compound, space group, system, method, result, lab value
InAl2BP4, #8, -, DFT-PBEsol, computed min. direct gap 0.442 eV, -
CuSbS2, #62, 3 GPa, DFT-HSE06, computed min. direct gap 1.891 eV; median of the optical transition energies 4.557 eV, "CuSbS2 (orthorhombic chalcostibite, Pnma) at ambient pressure: smallest direct gap 1.41 eV (powder, UV-VIS-NIR diffuse reflectance)"
Pb4SnSe2Te3, #160, 4 GPa, DFT-HSE06, computed min. direct gap 0.501 eV, -
PbZrP2O8, #12, -, r2SCAN0, computed min. direct gap 7.048 eV, -
3R-InAgO2, -, -, HSE12s, computed min. direct gap 2.817 eV, "smallest direct gap 3.0 eV (3-layer polytype, powder, diffuse reflectance)"
Tl2SeCl4Br2, #139, biaxially strained by +3% in the (001) plane, DFT-HSE06, computed min. direct gap 3.222 eV; strain energy 2.734 meV atom⁻¹; mean in-plane stress (negative in compression) 0.510 GPa, -
antifluorite K2O, -, -, sX-LDA, computed min. direct gap 3.191 eV, -
LiYBr4, #10, uniaxially strained by +1% along [010], HSEsol, computed min. direct gap 4.257 eV, -
anticotunnite Li2O, -, 16 GPa, DFT-r2SCAN, computed min. direct gap 8.304 eV, -
Ir4As4Te3Se, #146, -, B3PW91, computed min. direct gap 2.509 eV, -
ScF3, #194, at the lattice parameters of YF3, DFT-r2SCAN, computed min. direct gap 4.769 eV, -
Ba2SrI6, #189, -, DFT-r2SCAN, computed min. direct gap 3.307 eV, -